- fluorite cerium dioxide, C_O, 6.25% C substitution: DFT (PBEsol) a 5.422 Å, average distance from the impurity site to the 4 nearest atoms 2.397 Å, ΔV_atom/V_atom 1.343 %
- Hf3TaSiGe (space group Aem2): MS-PBEl cell volume per atom 17.9 A^3/atom
- Fe8Pt (space group I4/mmm): DFT (PBEsol) density of states within about 0.4 eV of the Fermi energy 0.909 states/eV per atom, spin polarisation near the Fermi level 5.50 %, highest spin moment of any atom 2.475 Bohr magnetons
- Zr2VN2(1 1 0) (space group C2/m), 8.2 Å thin film: DFT-LDA density of states within about 0.2 eV of the Fermi energy 0.630 states/eV per atom
- cubic magnesium peroxide, Pt_Mg, 6.25% Pt substitution: r²SCAN0 (remark: doubtful: the cell's symmetry or starting geometry may have kept it from a lower structure) computed max. energy gap near EF 4.597 eV, computed E_gap (HOMO-LUMO) 4.597 eV, net spin magnetization integrated over the cell 2 Bohr magnetons, highest spin moment of any atom 1.385 Bohr magnetons; vs experiment: MgO2 (Pa-3): optical gap = 4.41 eV (nanostructure, UV-Vis absorption)
- Ca2Zn3Ga4Sn (space group C222): r2SCAN meta-GGA a 5.953 Å, lattice constant b 5.977 Å, c lattice constant 11.21 Å
- Sr3Cu4As4 (space group P-3m1), Ba substituting for Sr (site 2 of 2), 1 in 9: r²SCAN+rVV10 substitution energy E_sub 0.25 eV
- HfFeP(1 0 0) (space group Pnma), 12.4 Å thin film: MS-PBEl electron work function 4.63 eV